Calculations on a freestanding sheet of Sn2TaZrSe8 in P2/m (1-layer) with HSE12 yield an average DOS within approximately ±0.2 eV of the Fermi level of 0.113 states/eV per atom. Calculations on a freestanding sheet of dibismuth tritelluride in R3m (1-layer) with HSE06+D3 yield a calculated E_g of 1.3 eV. In experiments on Bi2Te3 (rhombohedral tetradymite, R-3m), the band gap is 0.14 eV (film, 10 layers, 300 K, ARPES). Calculations on Ba2SnTe3 in P-3m1 with DFT (PBEsol) yield a C13 of 29.58 GPa, a C33 of 53.09 GPa, a C44 of 31.35 GPa, a ν_VRH of 0.277, an isotropic aggregate V_P of 3.298 km/s and a speed of sound (shear waves, polycrystal) of 1.833 km/s. With vdW-DF-cx, we obtain for a neutral In_i center in ordered La7In0.5Al0.5 in P4/mmm (32 atoms per supercell) an average DOS within approximately ±0.4 eV of the Fermi level of 1.349 states/eV per atom. Calculations on a Nb_Se center in Na2H4NiSe2O10 in P-1 (1/4 substitution) with hybrid DFT (HSE06) yield an a-axis lattice constant of 5.615 Å, a unit-cell parameter b of 5.968 Å, a unit-cell parameter c of 7.286 Å, a mean distance between the dopant and its 4 nearest neighbours of 1.853 Å and a relative change in volume per atom of 1.170 %. Calculations on a K_Sr center in AuMg2Sr in Cmcm (1/8 substitution) with WC (remark: doubtful: it includes the strain energy of another functional's geometry) yield a substitutional energy of 1.2 eV. With LAK, we obtain for PbInPd in Ima2 an E_form of -0.3 eV atom⁻¹. Calculations on lanthanum(III) tungstate in C2/c with DFT (LDA) yield a calculated E_g of 3.7 eV. Calculations on ordered Mg0.8Zn0.2In in P4/mmm with DFT (r2SCAN) yield an E_form of -0.1 eV atom⁻¹. With r2SCAN+SOC, we obtain for the (311) surface of W in Pm-3n (5.1 Å film) (remark: doubtful: it includes the strain energy of another functional's geometry) a surface energy of 3.8 J/m². In experiments on W (Im-3m), the mean surface energy is 2.9 J/m² (crystal-vapour). With DFT (r2SCAN), we obtain for Pd substituting for Al in double perovskite Sr2AlTaO6 in Fm-3m (1 in 4) a total magnetic moment per cell of 0.925 μB and a largest atomic spin magnetic moment of 0.645 μB. Calculations on Hf2CuAgGe4 in P-4m2 with DFT (PBEsol) yield an average DOS within approximately ±0.4 eV of the Fermi level of 0.362 states/eV per atom and an E_mix (ref. HfCuGe2 and HfAgGe2, both P4/nmm) of 15.31 meV/atom. With DFT (PBEsol), we obtain for C substituting for N in Rb2TeN2 in C2/c (1 in 12) a calculated largest eigenvalue gap in the neighborhood of the Fermi level of 1.709 eV and a calculated electronic gap between occupied and empty levels of 0.000 eV. With DFT (PBEsol), we obtain for a neutral Zr_Al center in Al4Ta2Zr in I4/mmm (28 atoms per supercell) an average DOS within approximately ±0.4 eV of the Fermi level of 0.525 states/eV per atom. With r2SCAN+rVV10, we obtain for a Ge_O center (site 1 of 3) in distrontium stannate in P42/ncm (1/16 substitution) (remark: doubtful: the moment doesn't fit the electron count, so bands are partly filled on this k-mesh) a total magnetic moment per cell of 1.125 μB and a largest atomic spin magnetic moment of 0.426 μB. With rev-vdW-DF2, we obtain for a freestanding sheet of bismuth(III) bromide in P21/c (1-layer) a conduction band minimum below the vacuum level of 4.4 eV. Calculations on Te substituting for S (site 6 of 7) in TiMo3S7Se in Pm (1 in 28) with r2SCAN+D3(BJ) yield an average DOS within approximately ±0.4 eV of the Fermi level of 0.298 states/eV per atom. Calculations on a neutral v_Te center (site 7 of 7) in ordered MoS0.25Te1.75 in P1 (24-atom supercell, elemental reference states) with optB88-vdW (remark: doubtful: it includes the strain energy of another functional's geometry) yield a ΔE_f of 2.3 eV. Calculations on Ga3PdSr3 in P-1 with DFT (PBEsol) yield an average DOS within approximately ±0.4 eV of the Fermi level of 0.724 states/eV per atom. Calculations on Zn substituting for Ag in BaMg2AgIn in I4mm (20% Zn) with rVV10 yield an average DOS within approximately ±0.4 eV of the Fermi level of 0.709 states/eV per atom. Calculations on Th3P4-type La3Te4 with OFR2 yield an average DOS within approximately ±0.4 eV of the Fermi level of 0.851 states/eV per atom. Calculations on a neutral H_i center in CaSb2O4 in C2/m (28 atoms per supercell) with r2SCAN+D3(BJ) yield a largest atomic spin magnetic moment of 0.093 μB. Calculations on Ni6Sb in P4/mmm with PBEsol+SOC yield an average DOS within approximately ±0.4 eV of the Fermi level of 1.368 states/eV per atom, a largest atomic spin magnetic moment of 0.573 μB and a maximum absolute site-resolved orbital moment m_orb of 0.040 μB. Calculations on the (101) surface plane of Al8Rh in I4/mmm (10.7-Å-thick slab) with r2SCAN+SOC yield a surface energy of 1.1 J/m².